DFT results

compound & space group & theory & bulk modulus K [GPa] & measured \\
\hline
Hf5TiN6 & P4/mmm & PBEsol & 289 & - \\
monoclinic SnGeSi$_{4}$N$_{8}$ & Pm & PET-OMat-S (machine-learned potential) & 185 & - \\
trigonal GeSi$_{3}$C$_{3}$Sn & P3m1 & PBE & 129 & - \\
monoclinic Na$_{2}$Ag$_{4}$S$_{3}$ & C2/m & PET-OMAD-S (machine-learned potential) & 40 & - \\
RuIr3 & Pm-3m & PET-OMAD-S (machine-learned potential) & 373 & Ir0.75Ru0.25 (alloy, Fm-3m): bulk modulus 332 GPa (X-ray diffraction in a diamond anvil cell) \\
zincblende ZnS & F-43m & PBEsol+D3(BJ) & 98 & bulk modulus 76.37 GPa (zincblende) \\
monoclinic Hf$_{3}$Zr$_{2}$S$_{10}$ & C2/m & MACE-MPA-0+D3(BJ) (machine-learned potential) & 47 & - \\
Ru2GeSi & P4/mmm & PBEsol & 255 & - \\
trigonal KNaPb$_{7}$ & P3m1 & PBE & 23 & - \\
monoclinic Ca$_{4}$SeS$_{3}$O$_{12}$ & Pm & MACE-MPA-0 (machine-learned potential) & 62 & - \\
Sc4AlRu3 & Im-3m & PBE & 127 & - \\
rocksalt InN & Fm-3m & MS2 & 167 & bulk modulus 170 GPa \\
tetragonal Lu$_{2}$Sc$_{2}$AsP$_{3}$ & I4/mmm & PET-MAD-S 1.6 (machine-learned potential) & 94 & - \\
GeBi2S2Te2 & R3m & rVV10 & 34 & - \\
monoclinic In$_{6}$P$_{2}$As$_{3}$Sb & Cm & PET-MAD-S 1.6 (machine-learned potential) & 57 & - \\
monoclinic SeS$_{2}$ & C2 & PET-OMat-S+D3(BJ) (machine-learned potential) & 18 & - \\
monoclinic Fe$_{2}$CoNi & Cm & EAM (force field) & 144 & - \\
CsK3Br4 & Im-3m & SevenNet-l3i5 (machine-learned potential) & 15 & - \\
monoclinic Y$_{3}$InO$_{6}$ & Pc & PBEsol & 157 & - \\
monoclinic Bi$_{2}$Sb$_{2}$Se$_{3}$Te$_{2}$S & Cm & SevenNet-l3i5+D3(BJ) (machine-learned potential) & 39 & - \\
cubic Hf$_{3}$ZrN$_{4}$ & Pm-3m & PET-OMAD-S (machine-learned potential) & 263 & - \\
K2LiAs & Cmcm & PET-OMat-S (machine-learned potential) & 16 & - \\
trigonal Sn$_{2}$Si$_{3}$C$_{5}$ & P3m1 & SevenNet-0 (machine-learned potential) & 182 & - \\
trigonal TiMoC & P3m1 & PET-OMat-S (machine-learned potential) & 213 & - \\